Calculated properties

NbSnAs (space group P4/nmm), in the unit cell of NbGeAs by r²SCAN -> D(E) averaged from about 0.2 eV below to about 0.2 eV above EF 0.269 states/eV per atom
SrRuFeO6 (space group P-31m) by MACE-MPA-0 (machine-learned potential) (remark: not the ground state) -> bulk modulus K 54 GPa
tetragonal SnO by HSE06+D3(BJ) -> calculated energy band gap 0.0 eV [measured: band gap = 0.7 eV (indirect, optical absorption)]
ordered Hf0.5Zr0.5SnAs (space group P4mm) by OFR2 -> calculated energy band gap 0.0 eV
NaCuHgSiS4 (space group I-4) by r²SCAN -> electron band mass 0.22 m_e
rock-salt CdSe, -1.5% [001] uniaxial strain by GGA-PBEsol -> D(E) averaged from about 0.2 eV below to about 0.2 eV above EF 0.295 states/eV per atom, Fermi-surface average of vF 4.279 10⁵ m/s, E(ε) − E(0) 1.698 meV/atom, uniaxial tensile stress (negative in compression) -1.668 GPa
La2PbI2 (space group R-3m), (001)-plane biaxial strain: +1% by r2SCAN+rVV10 (remark: doubtful) -> electron band mass 0.39 m_e
Fe3AlInSi3 (space group P-1) by HSE -> distance from iron to the furthest atom in its first coordination sphere 2.866 Å
Li3GaN2 (space group Ia-3), (110)-plane biaxial strain: -3% by r²SCAN -> minimum optical phonon frequency ω_min at the Γ point (imaginary modes negative) 159.3 cm⁻¹, one-third of the trace of the high-frequency dielectric tensor 4.662, long-wavelength refractive index n∞ averaged over polarisation directions 2.159
ZrSnTe4 (space group Cmc21), +2.25% uniaxial strain along [010], other dimensions held by r2SCAN+D3(BJ) -> E(ε) − E(0) 1.200 meV/atom, uniaxial tensile stress (negative in compression) 0.540 GPa
ScSiNO2 (space group Imma) by SevenNet-l3i5 (machine-learned potential) -> E_form -2.2 eV/atom
LaCuO3 (space group Pm-3m) by r2SCAN+rVV10 -> volume per atom 11 Å^3/atom [measured: LaCuO3 (P4/mmm): volume = 11.59 Å³/atom (diffraction)]